AgBiF₄ (space group #141) by HSE12s => calculated electronic band gap 5.4 eV
Ba₂ScTaO₆ (space group #139), on the lattice of Ba2YTaO6 by RS-DDH => calculated lowest direct band-gap energy E_dir 5.011 eV [observed: unstrained Ba2ScTaO6 (Fm-3m): band gap = 4.66 eV (powder, diffuse reflectance)]
Zr2B (space group R3m) by DFT-r2SCAN => density of states within about 0.2 eV of the Fermi energy 0.651 states/eV per atom, orientationally averaged unscreened plasma frequency 3.303 eV, unscreened plasma energy in the basal plane 3.826 eV, unscreened plasma frequency along c 1.856 eV, orientation-averaged ρλ product 17.06 10⁻¹⁶ Ω m², ab-plane ρ × λ 13.16 10⁻¹⁶ Ω m²
Cd₂SnSiP₄ (space group #82), +2.4% biaxial strain in the (110) plane by mBEEF => ΔE vs. the undeformed cell 11.07 meV atom⁻¹, mean in-plane stress σ_∥ (positive = tensile) 3.178 GPa